According to DFT (r2SCAN), Ga7As6Sb (Cm) has a theoretical maximum gap around the Fermi energy of 0.496 eV and a theoretical HOMO-LUMO gap of 0.496 eV.

At the DFT (PBEsol) level, ferroelectric RDP (rubidium dihydrogen orthophosphate) shows a theoretical maximum gap around the Fermi energy of 5.446 eV and a theoretical HOMO-LUMO gap of 5.446 eV.

At the hybrid DFT (HSE06) level, Ga substituting for Zn (site 1 of 3) in HgZnSSe (Pm) (1 in 6) shows a theoretical maximum gap around the Fermi energy of 0.636 eV and a theoretical HOMO-LUMO gap of 0.000 eV.

At the DFT (LDA) level, neutral Ge on the Si site (GeSi) (next to 3 Ge and 1 Si) in GeSi (P2_1/m) (supercell size: 48 atoms) shows a theoretical maximum gap around the Fermi energy of 0.426 eV and a theoretical HOMO-LUMO gap of 0.426 eV. Experimentally, Si0.5Ge0.5 (alloy, amorphous) has an optical gap of 1.43 eV (film, hydrogenated a-Si,Ge:H, about 50 at.% Ge, magnetron sputtered, Tauc plot).

At the B3PW91 level, cubic BaZrO3 (Pm-3m) shows a theoretical maximum gap around the Fermi energy of 5.049 eV and a theoretical HOMO-LUMO gap of 5.049 eV. In the lab, it shows a band gap of 5.0 eV (perovskite, powder, optical spectroscopy).

At the DFT (LDA) level, S at the O position (SO) (4-fold site) in Bi3InO6 (R-3) (site fraction 1/24) shows a theoretical maximum gap around the Fermi energy of 1.924 eV and a theoretical HOMO-LUMO gap of 1.924 eV.

According to DD-r2SCANH, Sr at the Ca position (SrCa) (4-fold site) in Ca4N2Pd (Cmcm) (site fraction 1/16) has a theoretical maximum gap around the Fermi energy of 1.056 eV and a theoretical HOMO-LUMO gap of 1.056 eV.

At the mBEEF level, P substituting for O (3-fold site) in LiH3O2 (C2/m) (1 in 16) shows a theoretical maximum gap around the Fermi energy of 2.768 eV and a theoretical HOMO-LUMO gap of 1.301 eV.

According to hybrid DFT (HSE06), Ge at the O position (GeO) (site 1 of 4) in O7Sn2Sr3 (Cmcm) (site fraction 1/14) has a theoretical maximum gap around the Fermi energy of 0.805 eV and a theoretical HOMO-LUMO gap of 0.805 eV.

According to hybrid DFT (HSE06), Sb at the Bi position (SbBi) in trirutile-type Bi2MgO6 (dopant: Sb, 12.5%) has a theoretical maximum gap around the Fermi energy of 1.349 eV and a theoretical HOMO-LUMO gap of 1.349 eV. Experiment gives undoped Bi2MgO6 (P42/mnm) an optical gap of 1.8 eV (diffuse reflectance).

According to hybrid DFT (HSE06), Cd at the Cu position (CdCu) in Cu2MgS4Si (Pmn2_1) (site fraction 1/8) has a theoretical maximum gap around the Fermi energy of 2.363 eV and a theoretical HOMO-LUMO gap of 0.000 eV. As measured, undoped Cu2MgS4Si (Pmn21) has a band gap of 3.2 eV (powder, UV/Vis/NIR diffuse reflectance).

At the r2SCAN+D3(BJ) level, a neutral Xe interstitial in LiZnCl3 (C2/m) (30-atom cell) shows a theoretical maximum gap around the Fermi energy of 4.493 eV and a theoretical HOMO-LUMO gap of 4.493 eV.

At the hybrid DFT (HSE06) level, Ga at the Te position (GaTe) in beta-tellurium(VI) oxide (site fraction 1/8) shows a theoretical maximum gap around the Fermi energy of 1.464 eV, a theoretical HOMO-LUMO gap of 0.000 eV, a total spin moment per cell of 3 μB and a maximum atom-resolved spin moment of 0.439 μB. When undoped TeO3 (R-3c) is measured, the band gap is 3.1 eV (reanalysis of a published diffuse reflectance spectrum).

According to DD-RSH-CAM, high-pressure delta-divanadium pentoxide has a theoretical maximum gap around the Fermi energy of 3.163 eV and a theoretical HOMO-LUMO gap of 3.163 eV. Measurements on V2O5 (phase not stated) find an optical gap of 2.2 eV (undoped).

According to hybrid DFT (HSE06), Cu at the Ge position (CuGe) in perovskite zinc metagermanate (Pnma) (site fraction 1/8) has a theoretical maximum gap around the Fermi energy of 2.035 eV, a theoretical HOMO-LUMO gap of 1.200 eV, a total spin moment per cell of 1 μB and a maximum atom-resolved spin moment of 0.573 μB.

At the hybrid DFT (HSE06) level, Nb at the Cu position (NbCu) in chalcopyrite CGSe (site fraction 1/10) shows a theoretical maximum gap around the Fermi energy of 1.136 eV and a theoretical HOMO-LUMO gap of 0.091 eV. In the lab, undoped CuGaSe2 (chalcopyrite, I-42d) shows a band gap of 1.7 eV (direct).